First-principles data

Formula & Space group & Case & Method & Remark & Result & measured \\
\hline
silver aluminum gallium selenide (Ag$_2$AlGaSe$_4$) & #82 & - & DFT-r2SCAN & - & electron effective mass m* 0.13 m0 & - \\
HfMn3Fe3SiGe5 & P2 & +1.6% biaxial strain in the (100) plane & vdW-DF-cx & - & theoretical band-gap energy 0.0 eV & - \\
NiAs-type CrTe & P63/mmc & +2% uniaxial strain along [11-20] & MACE-MPA-0 (machine-learned potential) & - & cell volume per atom 23 Å³/atom & unstrained CrTe (P63/mmc): volume = 21.31 Å³/atom (diffraction) \\
Cu$_2$SSe & #156 & +1% (0001) biaxial strain & DFT-PBE & - & theoretical band-gap energy 0.0 eV & - \\
MoW$_3$S$_5$Se$_3$ & #8 & - & DFT-r2SCAN & doubtful: it includes the strain energy of another functional's geometry & enthalpy of formation -0.8 eV/atom & - \\
iron oxide (Fe$_7$O$_8$) & #166 & -1.5% strain applied along the [0001] axis & DFT (LDA) & - & magnetic moment 0.3 Bohr magnetons per atom & - \\
Sr2ScTaO6 & P4/mmm & on the lattice of Sr2ScVO6 & DFT-PBEsol & - & mean NN distance 2.086 angstrom; mean Ta-site bond distance (CN = 6) 1.952 angstrom & - \\
PbTi2SnO6 & P4/mmm & at 6 GPa & SevenNet-0 (machine-learned potential) & - & cell volume per atom 12 Å³/atom & - \\
hafnium tungsten vanadium oxide (HfWV$_2$O$_8$) & #3 & - & DFT-PBE & - & cell volume per atom 13 Å³/atom & - \\
lithium barium phosphide (LiBaP) & #189 & +1.6% (0001) biaxial strain & DFT-PBEsol & - & a-axis length 7.674 angstrom; cell length c 4.469 angstrom; density 3.831 g/cm³; mean NN distance 3.010 angstrom; minimum first-shell coordination distance d$_{min}$ of Li 2.854 angstrom; d$_{max}$ from Li to its first coordination shell 3.568 angstrom & - \\
intermetallic MgCu$_2$ & #227 & - & DFT-PBE & without LO-TO splitting & highest optical phonon frequency at Γ 329 cm-1 & - \\
cubic perovskite TiPbO$_3$ & - & - & DFT-PBE & - & cell volume per atom 12 Å³/atom & TiPbO3 (P4mm): volume = 12.62 Å³/atom (298 K, diffraction) \\
hafnium zirconium niobium oxide (HfZrNb$_2$O$_8$) & #89 & - & DFT-PBE & - & density of states within about 0.4 eV of the Fermi energy 0.537 states/eV per atom & - \\
iron nickel telluride (FeNi$_2$Te$_4$) & #227 & - & MACE-MPA-0 (machine-learned potential) & - & enthalpy of formation -0.2 eV/atom & - \\
PbK$_2$SiO$_4$ & #47 & - & PBE+D3(BJ) & - & cell volume per atom 15 Å³/atom & - \\
intermetallic NiCd$_2$Al & #6 & - & DFT-PBEsol & - & enthalpy of formation -0.1 eV/atom & - \\
Pb2FeNbO6 & Pmm2 & - & DFT-PBEsol & - & magnetic moment 0.5 Bohr magnetons per atom & - \\
intermetallic RuIr & #123 & - & DFT-r2SCAN & - & enthalpy of formation 0.0 eV/atom & - \\
intermetallic Li$_2$Pt & #194 & - & DFT-PBE & - & cell volume per atom 14 Å³/atom & Li2Pt (P6/mmm): volume = 13.52 Å³/atom (diffraction) \\
hafnium zirconium copper boride (HfZrCu$_6$B) & #99 & - & SevenNet-0 (machine-learned potential) & - & B$_0$ 137 GPa & - \\
Ti$_2$Si$_3$C$_3$Sn$_2$ & #160 & - & rev-vdW-DF2 & - & cell volume per atom 15 Å³/atom & - \\
19H-SiC & #156 & -0.5% (10$\bar{1}$0) biaxial strain & DFT-r2SCAN & - & cell length c 47.60 angstrom; density 3.252 g/cm³; mean NN distance 1.878 angstrom; minimum first-shell coordination distance d$_{min}$ of C 1.877 angstrom; d$_{max}$ from C to its first coordination shell 1.886 angstrom; ε$_{zz}$ (z normal to the (10$\bar{1}$0) plane) 0.152 % & unstrained SiC (α, 19-layer, P3m1): a = 3.073, c = 47.75 Å; unstrained SiC (α, P63mc): density = 3190 kg/m³ (ceramic) \\
TaSiC$_2$ & #115 & - & DFT-PBE & - & enthalpy of formation 0.2 eV/atom & - \\
gallium sulfide (GaS) & - & sheet & HSE03 & - & theoretical band-gap energy 3.1 eV & - \\